Computed values

VP₂O₇ (P2₁, No. 4) by PBE => average volume per atom 13.1 Å³ per atom [lab value: volume = 12.38 Å³/atom (diffraction)]
boron monosulfide (R3̄m, No. 166) by r²SCAN+rVV10 => average volume per atom 13.8 Å³ per atom
rock salt lanthanum phosphide (Fm3̄m, No. 225) by HSEsol => average volume per atom 27.1 Å³ per atom [lab value: volume = 27.34 Å³/atom (diffraction)]
yttrium copper arsenide YCu₂As₂ (P4/nmm, No. 129) by r2SCAN => average volume per atom 17.4 Å³ per atom
ferrous titanate (P1̄, No. 2) by r²SCAN+U => average volume per atom 10.6 Å³ per atom [lab value: FeTiO3 (R-3): volume = 10.53 Å³/atom (diffraction)]
Pd₅Ga₃ intermetallic (Pbam, No. 55) by PBE => average volume per atom 15.0 Å³ per atom [lab value: volume = 14.35 Å³/atom (diffraction)]
Sr2LuTaO6 (P21/m) by r2SCAN => average volume per atom 13.8 Å³ per atom
rubidium magnesium titanium oxide Rb₂MgTi₅O₁₂ (Imm2, No. 44) by r²SCAN+rVV10 => average volume per atom 13.7 Å³ per atom
Cr₃TeI₃Br₄ (P3m1, No. 156) by r²SCAN+rVV10 => average volume per atom 28.9 Å³ per atom
CaPb₃ intermetallic (Pm3̄m, No. 221) by PBE => average volume per atom 30.5 Å³ per atom [lab value: volume = 29.25 Å³/atom (diffraction)]
barium osmium silicide BaOs₂Si₂ (I4/mmm, No. 139) by r2SCAN => average volume per atom 20.5 Å³ per atom
URhPtGaGe (P4/nmm, No. 129) by r2SCAN => average volume per atom 18.2 Å³ per atom
Gd₂AsTe (I4₁/amd, No. 141) by r2SCAN => average volume per atom 27.9 Å³ per atom
yttrium sesquitelluride (Cmcm, No. 63), no spin by r²SCAN+rVV10 => average volume per atom 31.9 Å³ per atom
actinium copper titanium oxide Ac₂CuTiO₆ (P2₁/c, No. 14) by r²SCAN+U => average volume per atom 12.8 Å³ per atom
lanthanum tantalum fluoride LaTaF₈ (Cccm, No. 66) by r2SCAN => average volume per atom 18.1 Å³ per atom
Ca2Rh9B6 (P6/mmm) by r2SCAN => average volume per atom 13.5 Å³ per atom
lithium chromium bromide LiCrBr₃ (R3c, No. 161) by r²SCAN+rVV10 => average volume per atom 23.2 Å³ per atom
manganese iridium carbide MnIr₃C (Pm3̄m, No. 221) by r2SCAN => average volume per atom 13.4 Å³ per atom
YMnRu intermetallic (Imma, No. 74) by r2SCAN => average volume per atom 18.1 Å³ per atom
rubidium gadolinium fluoride RbGd₂F₇ (Fd3̄m, No. 227) by PBE => average volume per atom 18.0 Å³ per atom
Zn(SCN)₂ (I4̄, No. 82) by r2SCAN => average volume per atom 20.7 Å³ per atom
magnesium vanadium nitride MgVN₂ (P6₃/mmc, No. 194) by r2SCAN => average volume per atom 9.1 Å³ per atom
silver(I) arsenate (I4̄2m, No. 121) by r²SCAN+rVV10 => average volume per atom 15.1 Å³ per atom [lab value: Ag3AsO4 (P-43n): volume = 14.31 Å³/atom (diffraction)]
radium actinium tantalum oxide Ra₂AcTaO₆ (I4/m, No. 87) by r²SCANh => average volume per atom 17.3 Å³ per atom
sodium iron oxide Na₅Fe₃O₈ (P4₃2₁2, No. 96) by r²SCAN+U => average volume per atom 10.8 Å³ per atom
strontium gallium osmium oxide Sr₂GaOsO₆ (I4/m, No. 87) by r2SCAN => average volume per atom 12.0 Å³ per atom
aluminum metaphosphate (R3̄, No. 148) by r²SCAN+rVV10 => average volume per atom 16.6 Å³ per atom [lab value: AlP3O9 (P21/c): volume = 13.98 Å³/atom (296 K, diffraction)]
cesium palladium iodide Cs₂PdI₄ (I4/mmm, No. 139) by r²SCAN+rVV10 => average volume per atom 49.0 Å³ per atom
bismuth scandium gallium oxide Bi₂ScGaO₆ (R3, No. 146) by r²SCAN+rVV10 => average volume per atom 12.7 Å³ per atom
silver rhodium oxide Ag₃Rh₄O₈ (R3̄m, No. 166) by r2SCAN => average volume per atom 13.5 Å³ per atom
rubidium thallium scandium fluoride Rb₂TlScF₆ (F4̄3m, No. 216) by r²SCAN0 => average volume per atom 19.6 Å³ per atom